DFT results

| Crystal | Space group | Case | Theory | Remark | Calculated energy gap [eV] | expt. |
|---|---|---|---|---|---|---|
| Na4BrCl3 | Pm-3m | - | HSE06@PBE | - | 5.9 | - |
| YAlInN3 | P3m1 | - | r²SCAN0 | - | 3.7 | - |
| β-NaS (11-20) | P63/mmc | 11.2-Å-thick slab | HSE06@PBE | - | 2.3 | - |
| Bi1 Ge2 Sb1 Se5 | Cm | - | mBJ | - | 0.5 | - |
| cubic SrTiO3 | Pm-3m | - | HSE06 | - | 3.2 | band gap 3.2 eV (powder, photoelectrochemical photocurrent spectrum) |
| InSbSe3 | R3m | sheet, 1 layer | HSE06@PBE | - | 1.2 | bulk InSbSe3 (α, orthorhombic): band gap 1.1 eV |
| Cr1 Mo1 O12 W2 | Cm | - | LDA | - | 1.1 | - |
| Pb6S5Se | P-3m1 | - | HSE06@PBE | - | 0.6 | - |
| In1 Sn3 | I4/mmm | - | PBEsol | - | 0.0 | - |
| CdMgS2 | P3m1 | (11-20) surface, 8.2 Å film | SCAN | - | 3.0 | - |
| Hf1 N3 Ti2 (010) | C2/c | 9.2-Å-thick slab | PBE | - | 0.0 | - |
| TiTaRu4Al2 | R-3m | (11-20) surface, 10.7 Å film | r2SCAN | - | 0.0 | - |
| Nb2SeS3Br4 | Cm | - | HSE06@PBE | - | 2.0 | - |
| orthorhombic GeS | Pnma | freestanding sheet, 4-layer-thick film | vdW-DF-cx | - | 1.3 | GeS (Pnma): band gap 1.6 eV (nanostructure, 60 layers, absorption edge) |
| Ag1 Ti3 | P63/mmc | - | PBEsol | - | 0.0 | - |
| Mg2Sc | P63/mmc | (10-10) surface, 11.1 Å film | r2SCAN | - | 0.0 | - |
| S1 Se3 Zr2 | Cm | freestanding sheet, thickness 1 layer | LDA | - | 0.5 | - |
| beta-PtI2 | P21/c | - | HSE06@PBE | - | 1.8 | - |
| In3As2Sb | P3m1 | (11-20) surface, 4.4 Å film | HSE06 | - | 2.0 | - |
| YScGa2N4 | P2/m | - | WC | - | 1.3 | - |
| Sb1 Sc1 Se1 Te2 | R3m | freestanding sheet, 2-layer-thick film | LDA (VWN) | doubtful: so small a gap may close between the k-points | 0.1 | - |
| AlSb | I-4m2 | (100) surface, 5.5 Å film | r2SCAN | - | 0.0 | bulk AlSb (zincblende, F-43m): band gap 1.62 eV |
| As1 Ga3 P2 (110) | Cmc21 | 3.8-Å-thick slab | PBE | - | 2.1 | - |
| S6 Se1 Sn2 Ta2 Te1 | P3m1 | - | rVV10 | - | 0.0 | - |